Simulation summary

PBE gives Sn₂BiTaO₆ (R-3, no. 148) a hole mass (harmonic mean over directions) of 0.564 m_e, a shear modulus (Hill average) of 35.78 GPa, a Young's modulus (Hill average) of 92.28 GPa, an elastic constant C11 of 135.0 GPa and an elastic constant C12 of 86.00 GPa.
PBE gives Ti2TaNbSi8 (Cm) a density of states within about 0.4 eV of the Fermi level of 0.403 states/eV per atom.
r2SCAN predicts that indium (I4₁/amd, no. 141) has a density of states within about 0.2 eV of the Fermi level of 0.519 states/eV per atom and a mean Fermi velocity of 13.46 10⁵ m/s.
GW (G₀W₀@LDA) gives HZO (P-4m2, no. 115) (+1% biaxial strain parallel to (001)) a computed band gap of 5.9 eV.
PET-OMat-S (machine-learned potential) gives Na₂CoGeO₄ (P-3m1, no. 164) (remark: without LO-TO splitting) a highest zone-center phonon of 575 cm-1.
HSE06 predicts that Sn₄ZnS₅ (I4/mmm, no. 139) (pressurized to 1.5 GPa) has a computed smallest direct gap of 1.102 eV.
PBEsol predicts that NbSiC2 (P3m1) (-2.4% uniaxial strain along [0001]) has a volume of 12 Å³/atom.
PW91 gives Na₄Au₂CSe (Amm2, no. 38) a volume of 21 Å³/atom.
WC predicts that Al₄Sb₃P (P-43m, no. 215) (uniaxial [111] strain of +2%) has an electron effective mass of 0.20 m_e.
PBE+D4 gives Bi₂Sb₂Se₃Te₃ (Cm, no. 8) a volume of 31 Å³/atom.
PBE+D3(BJ) gives MoVS₃Se (P3m1, no. 156) (uniaxial [1-100] strain of +1.5%, laterally clamped) a computed band gap of 0.0 eV.
PBEsol predicts that Cr₄N₃ (I4/mmm, no. 139) (remark: doubtful) has a volume of 9 Å³/atom.
PBEsol predicts that InAl₅ (C2/m, no. 12) (uniaxial [001] strain of +4.5%) has a volume of 18 Å³/atom.
rSCAN gives Ta5NbC6 (P-6) (at 6 GPa) a computed band gap of 0.0 eV.
MACE-MPA-0 (machine-learned potential) gives Pb₃C₂Ge (P3m1, no. 156) a formation energy of 1.1 eV/atom.
Stillinger-Weber (force field) gives CdZn₅S₅Te (P3m1, no. 156) a lowest optical phonon at the zone centre (negative if imaginary) of 36.24 cm⁻¹.
PBE predicts that a 2D form of SiSSe (remark: doubtful) has an ionization potential of 6.0 eV.
PBEsol predicts that InNbO4 (P-4m2) (at 6 GPa) has a volume of 11 Å³/atom. Experimentally, InNbO4 (P2/c) at ambient pressure has a volume of 11.96 Å³/atom (diffraction).
PBE gives Ru₄GeSi (P-6m2, no. 187) a magnetic moment of 0.3 μB/atom.
PET-OMAD-S (machine-learned potential) gives rhombohedral potassium niobate a bulk modulus of 123 GPa. Experimentally, KNbO3 (orthorhombic, Amm2) has a bulk modulus of 143 GPa (300 K, isothermal, Murnaghan fit up to 12 GPa, X-ray diffraction under pressure).
PBEsol gives Pb₄SSe₂Te (Pm, no. 6) (remark: doubtful: it includes the strain energy of another functional's geometry) a formation energy of -0.5 eV/atom.
PBEsol gives Li₄BaN₂ (I4₁/amd, no. 141) (+0.5% biaxial strain parallel to (110)) an energy relative to the unstrained cell of 0.126 meV/atom and a mean in-plane stress, positive in tension of 0.427 GPa.
PBEsol gives W₃Ti₂Al₄ (C222, no. 21) a density of 8.990 g/cm³, a mean distance to the nearest neighbour of 2.659 Å, a lattice constant a of 4.880 Å, a lattice constant b of 8.350 Å, a lattice constant c of 6.846 Å and a mean distance from the Ti site to its 10 nearest neighbours of 2.756 Å.
r2SCAN predicts that Pd2SiGe (P21) (-2% uniaxial strain along [010]) (remark: doubtful: it relaxed to a cell whose proportions differ from the given one's by over 8%) has a volume of 16 Å³/atom.